Simulation summary

NaBiS2 (Cccm) was studied in r2SCAN+rVV10, where its volume equals 23.2 Å³ per atom.
Within r²SCAN, PbAuNa<sub>4</sub>Sb (R3m, #160) is found to have a volume of 26.5 Å³ per atom.
Within r2SCAN+rVV10, TlKC<sub>4</sub> (Immm, #71) is found to have a volume of 19.7 Å³ per atom.
HoZrSb (I4/mmm) was studied in r2SCAN+rVV10, where its volume equals 24.8 Å³ per atom.
Within r²SCAN, In<sub>5</sub>Mg<sub>4</sub> (I4/mmm, #139) is found to have a volume of 23.4 Å³ per atom.
Within r2SCAN+rVV10, ZnAu2SiSe4 (I-4) is found to have a volume of 23.4 Å³ per atom.
K<sub>2</sub>SbO<sub>6</sub>P (Pnma, #62) was studied in r2SCAN+rVV10, where its volume equals 15.0 Å³ per atom. In the lab, it shows a volume of 15.32 Å³/atom (diffraction).
Within r²SCAN, Cs2GeF6 (Fm-3m) is found to have a volume of 20.1 Å³ per atom. When it is measured, the volume is 20.18 Å³/atom (diffraction).